| Crystal | Space group | System | Method | Theoretical band gap [eV] | experimental value |
|---|---|---|---|---|---|
| Ba3NbSn2O9 | P-3m1 | - | HSE06 hybrid DFT | 0.00 | - |
| Cu2VS4 | P-42m | - | HSE06+D3(BJ) | 0.00 | - |
| Cu5Zn2Al | - | (100) surface slab, about 7 Å thick ({110} on the underlying tetragonal axes) | HSE06 hybrid DFT | 0.00 | - |
| Pd2Ag7 | P-62m | - | DFT-LDA | 0.00 | - |
| Fe2PdNi6 | C2/m | (001) surface, 21.4 Å film | DFT-LDA | 0.00 | - |
| Hf2Ni4ZnAl(10-10) surface | P-3m1 | 10.5 Å film | HSE06 hybrid DFT | 0.00 | - |
| Y3NbRu4(110) surface | P4/mmm | 11.6 Å film | HISS | 0.00 | - |
| TiV5(100) surface | Cmmm | 10.8 Å film | DFT-LDA | 0.00 | - |
| SrMgHfPt2(100) surface | I-4m2 | 8.7 Å film | HISS+SOC | 0.00 | - |
| Ba5Sb4(001) surface | Cmce | 4.5 Å film | DFT-LDA | 0.91 | - |
| SnTeS4 | Pmn21 | - | HSE06+D3(BJ) | 1.24 | - |
| PbTe3 | P4/nmm | (100) surface, 8.9 Å film | HSE06 hybrid DFT | 0.00 | - |
| GePbC(11-20) surface | P-3m1 | 3.9 Å film | DFT (PBEsol) | 0.00 | - |
| AgInSe2 | P21 | - | HSE06 hybrid DFT | 0.63 | AgInSe2 (chalcopyrite, I-42d): band gap = 1.24 eV |
| Mo2S2SeTe | C2/m | - | HSE06+D3 | 1.28 | - |
| HfSe3 | P21/m | 2D form, 2 layers | HSE06+D3 | 1.05 | bulk HfSe3 (P21/m): band gap = 1.02 eV |